CsAuMgTe2 (space group Cmme) (+3% biaxial strain in the (010) plane) was studied in RS-DDH, where its theoretical E$_{g}$ equals 3.2 eV.
Within rev-vdW-DF2, mercury selenide (space group R3m, rhombohedral) is found to have a theoretical E$_{g}$ of 0.0 eV. Experimentally, HgSe (F-43m) has a band gap of 0.0 eV (zero-gap material).
SbAlSe$_{3}$ (space group R3m, rhombohedral) was studied in TASK, where its theoretical E$_{g}$ equals 1.2 eV.
WMoRhAg (space group Pmmm) was studied in HSE06, where its theoretical E$_{g}$ equals 0.0 eV.
InY$_{2}$La (space group Pmm2, orthorhombic) was studied in HSE06, where its theoretical E$_{g}$ equals 0.0 eV.
In3Te4 (space group R-3m) (-0.75% uniaxial strain along [1-100]) was studied in HSE06+D3(BJ), where its theoretical E$_{g}$ equals 0.0 eV.
Within DD-r²SCANH, beta-silicon nitride (-1% strain applied along the [0001] axis) is found to have a theoretical E$_{g}$ of 7.2 eV. Measurements on unstrained Si3N4 (amorphous) find a band gap of 5.0 eV (approximate value).
KRbRuSe2Cl4 (space group I-4m2) was studied in B3LYP, where its theoretical E$_{g}$ equals 1.2 eV.
Within HISS, AlInCu$_{2}$S$_{4}$ (space group I$\bar{4}$2m, tetragonal) (-3% strain applied along the [001] axis) is found to have a theoretical E$_{g}$ of 2.4 eV.
Within GW (G0W0 from PBE), Zn$_{3}$AgKO$_{4}$ (space group Cm, monoclinic) is found to have a theoretical E$_{g}$ of 1.2 eV.
2H-MoTe2 (space group P63/mmc) (-3% biaxial strain in the (0001) plane) was studied in DD-r²SCANH, where its theoretical E$_{g}$ equals 1.1 eV. Measurements on unstrained MoTe2 (2H, P63/mmc) find a band gap of 1.0 eV (indirect, bulk).
Within HSE06, PtRuW$_{2}$ (space group Cmmm, orthorhombic) is found to have a theoretical E$_{g}$ of 0.0 eV.
GaIn$_{2}$AsSb$_{2}$ (space group P$\bar{4}$m2, tetragonal) was studied in HSE06, where its theoretical E$_{g}$ equals 0.3 eV.
Hg2TeSe (space group P-4m2) was studied in N12-SX, where its theoretical E$_{g}$ equals 0.0 eV.
V2NbMoSi4 (space group Pmm2) was studied in HSE06, where its theoretical E$_{g}$ equals 0.0 eV.
Within PBEsol, AlPtSc (space group P$\bar{6}$2m, hexagonal) (using the ScPtGa cell parameters) is found to have a theoretical E$_{g}$ of 0.0 eV.
Within evGW0@PBEsol, AlZnAsSe (space group R3m, rhombohedral) (-1.5% (0001) biaxial strain, out-of-plane dimension fixed) is found to have a theoretical E$_{g}$ of 2.6 eV.
zinc-blende BeSe (space group F-43m) (+2.4% biaxial strain in the (111) plane) was studied in evGW0@r²SCAN, where its theoretical E$_{g}$ equals 4.0 eV. In experiments on unstrained BeSe (F-43m), the band gap is 4.2 eV.
Within HSE12, Cs2LaLuS4 (space group P-3m1) is found to have a theoretical E$_{g}$ of 3.5 eV.
Within PBEsol, HgCu$_{2}$GeSe$_{2}$Te$_{2}$ (space group Fmm2, orthorhombic) is found to have a theoretical E$_{g}$ of 0.0 eV.
Ge$_{2}$SiN$_{4}$ (space group Imma, orthorhombic) (-2.25% (001) biaxial strain, out-of-plane dimension fixed) was studied in PBE0, where its theoretical E$_{g}$ equals 4.5 eV.
Within LDA, Al$_{3}$InP$_{3}$Sb (space group Pmm2, orthorhombic) is found to have a theoretical E$_{g}$ of 0.9 eV.
Al$_{3}$P$_{2}$As (space group Imm2, orthorhombic) (biaxially strained by +1% in the (100) plane) was studied in optB88-vdW, where its theoretical E$_{g}$ equals 1.5 eV.
Within HISS, D019 Co$_{3}$Mo (space group P6$_{3}$/mmc, hexagonal) is found to have a theoretical E$_{g}$ of 0.0 eV.
Ga$_{3}$Pd$_{2}$ (space group P$\bar{3}$m1, trigonal) (using the Pd$_{2}$Al$_{3}$ cell parameters) was studied in r2SCAN, where its theoretical E$_{g}$ equals 0.0 eV.
Within HSE06+D3(BJ), Tl$_{2}$O$_{2}$ClI (space group Pmm2, orthorhombic) (biaxially strained by +2.4% in the (001) plane) is found to have a theoretical E$_{g}$ of 0.7 eV.
CuPt$_{3}$ (space group P4/mmm, tetragonal) was studied in HSE06, where its theoretical E$_{g}$ equals 0.0 eV.
barium (space group Cmcm, orthorhombic) was studied in MS1, where its theoretical E$_{g}$ equals 0.0 eV. When Ba (Im-3m) is measured, the band gap is 0 eV (a metal, no gap).
rhombohedral potassium niobate was studied in HSE06, where its theoretical E$_{g}$ equals 3.7 eV.
Within HSE06, Zr$_{2}$CTe (space group P6$_{3}$/mmc, hexagonal) is found to have a theoretical E$_{g}$ of 0.0 eV.
ordered Si$_{0.5}$Ge$_{0.5}$ (space group R$\bar{3}$m, rhombohedral) was studied in r2SCAN, where its theoretical E$_{g}$ equals 0.6 eV. In the lab, Si0.5Ge0.5 (alloy, amorphous) shows an optical gap of 1.45 eV (film, hydrogenated a-Si,Ge:H, about 50 at.% Ge, glow discharge, Tauc plot).
Be4Se3S (space group Amm2) was studied in B1WC, where its theoretical E$_{g}$ equals 3.6 eV.